Computed values

formula & space group & system & lab value & method & volume per atom [Å3/atom] \\
\hline
Cs$_{4}$Sn$_{3}$PbSb$_{4}$ & P3m1 & under biaxial strain of -2.4% in the (10$\bar{1}$0) plane & - & SevenNet-0 (machine-learned potential) & 42.2 \\
TaNb2Au3 & P4/mmm & - & - & DFT-PBEsol & 17.0 \\
Mg$_{3}$NF$_{3}$ & Pm$\bar{3}$m & - & volume 10.71 Å³/atom (diffraction) & DFT (LDA) & 10.3 \\
ordered Sn$_{0.8}$Ge$_{0.2}$Se & I4 & - & - & DFT-PBEsol & 25.6 \\
CaMg$_{2}$NSb & P4/mmm & - & - & PET-OMAD-S (machine-learned potential) & 18.3 \\
Be$_{4}$Zn$_{4}$S$_{5}$Se$_{3}$ & R3m & - & - & DFT-PBEsol & 17.7 \\
Mg3O2Se & Immm & - & - & r2SCAN+D3(BJ) & 12.9 \\
Ag2GaBSe2S2 & C2 & - & - & DFT-r2SCAN & 20.3 \\
zinc-blende gallium nitride & F$\bar{4}$3m & under 4 GPa pressure & GaN (P63mc) at ambient pressure: volume 11.52 Å³/atom (diffraction) & DFT (LDA) & 10.9 \\
TiCoSi & P4/nmm & - & - & DFT-HSE06 & 13.0 \\
BaHgS2 & R-3m & - & BaHgS2 (Pmc21): volume 27.86 Å³/atom (296 K, diffraction) & rMS-RPBEl & 41.0 \\
PdGa$_{2}$ & Fm$\bar{3}$m & - & - & LAK & 18.4 \\